Computed values

At the LDA level, ZnSiN2 (zinc silicon nitride) (P3m1) (at 1.5 GPa) shows a calculated min. direct gap of 0.893 eV.
According to vdW-DF2, zinc-blende GaP (F-43m) (remark: doubtful) has a conduction-band effective mass of 0.22 m_e. When it is measured, the electron mass is 0.25 m_e (n-type, cyclotron mass, B along [100], pulsed-field cyclotron resonance).
At the PBEsol level, Nb2Zr2CN (P4mm) shows a lowest zone-center optical phonon frequency (negative if imaginary) of 99.01 cm^-1, a phonon contribution to the basal-plane electrical resistivity at 300 K of 40.92 micro-ohm cm, a ρ_c (phonon-limited, 300 K) of 143.3 micro-ohm cm, an electron-phonon coupling strength λ of 0.777 and an electron mean free path (EMFP) at 300 K of 2.365 nm.
According to LDA, hcp elemental magnesium (P63/mmc) has an elastic stiffness coefficient c33 of 73.51 GPa, an elastic stiffness coefficient c44 of 19.90 GPa, a Poisson's ratio ν_H in the Hill approximation of 0.277, a polycrystalline longitudinal sound velocity of 6.026 km/s, a v_t (polycrystal) of 3.347 km/s and a Debye temperature (elastic) of 398.3 K. In the lab, Mg (P63/mmc) shows a C33 of 61.7 GPa (hexagonal, single crystal, 293 K, ultrasonic), a C44 of 16.4 GPa (hcp, single crystal), a Poisson's ratio of 0.291 (293 K, isotropic aggregate), a longitudinal speed of sound of 5797 m/s (hcp, polycrystal), a transverse speed of sound of 3.15 km/s and a Debye temperature of 396 K (calorimetric, low-temperature specific heat).
At the r²SCAN level, LaPd2Ga2 (I4/mmm) shows a heat of formation of -0.8 eV per atom.
According to PBEsol, BeAl2C2 (P-3m1) has a heat of formation of 0.2 eV per atom.
At the PBE level, NbMoSiC (P-6m2) shows a density of electronic states g(E) within roughly 0.2 eV on either side of the Fermi level of 0.464 states/eV per atom.
At the PBEsol+D3 level, wurtzite AlN (P63mc) (+2% biaxial strain in the (0001) plane, other dimensions held) shows a calculated min. direct gap of 3.674 eV. When unstrained AlN (2H, P63mc) is measured, the band gap is 6.2 eV (direct).
According to HSE06@PBE, CdCN2 (cadmium carbodiimide) (R-3m) (at 10 GPa) has a calculated electronic band gap of 3.5 eV.
At the PBE+D3(BJ) level, ordered AlP0.5As0.5 (P-4m2) (+1% biaxial strain in the (001) plane) shows a conduction-band effective mass of 0.29 m_e.
According to PBEsol, cubic perovskite barium lithium fluoride has a volume per atom of 12 Å^3/atom.
According to PBEsol, wurtzite CdS (P63mc) has a lattice parameter along the a axis of 4.130 Å, a c lattice constant of 6.721 Å, a ρ of 4.833 g/cm³, a mean nearest-neighbour distance of 2.525 Å, a minimum distance from Cd to its nearest neighbors of 2.525 Å and a maximum first-shell Cd–neighbour separation r_max of 2.530 Å. In the lab, it shows a = 4.135, c = 6.749 Å (hexagonal) and a density of 4.82 g/cm³ (300 K).
According to PBEsol, B3 beryllium telluride (+1.6% biaxial strain in the (001) plane, other dimensions held) has a calculated min. direct gap of 3.543 eV. When unstrained BeTe (F-43m) is measured, the smallest direct gap is 4.1 eV (298 K).
According to PET-OMat-S (machine-learned potential), rutile germanium(IV) oxide (P42/mnm) (+1% biaxial strain in the (001) plane) has a volume per atom of 10 Å^3/atom. Experiment gives unstrained GeO2 (P42/mnm) a volume of 9.26 Å³/atom (diffraction).
According to PBE, HfWNb2N4 (P-6m2) has a density of electronic states g(E) within roughly 0.2 eV on either side of the Fermi level of 0.362 states/eV per atom.
At the PBEsol level, TiW2 (I4/mmm) shows a lowest zone-center optical phonon frequency (negative if imaginary) of 157.0 cm^-1, a phonon contribution to the basal-plane electrical resistivity at 300 K of 9.703 micro-ohm cm, a ρ_c (phonon-limited, 300 K) of 21.59 micro-ohm cm, an electron-phonon coupling strength λ of 0.562 and an electron mean free path (EMFP) at 300 K of 6.858 nm.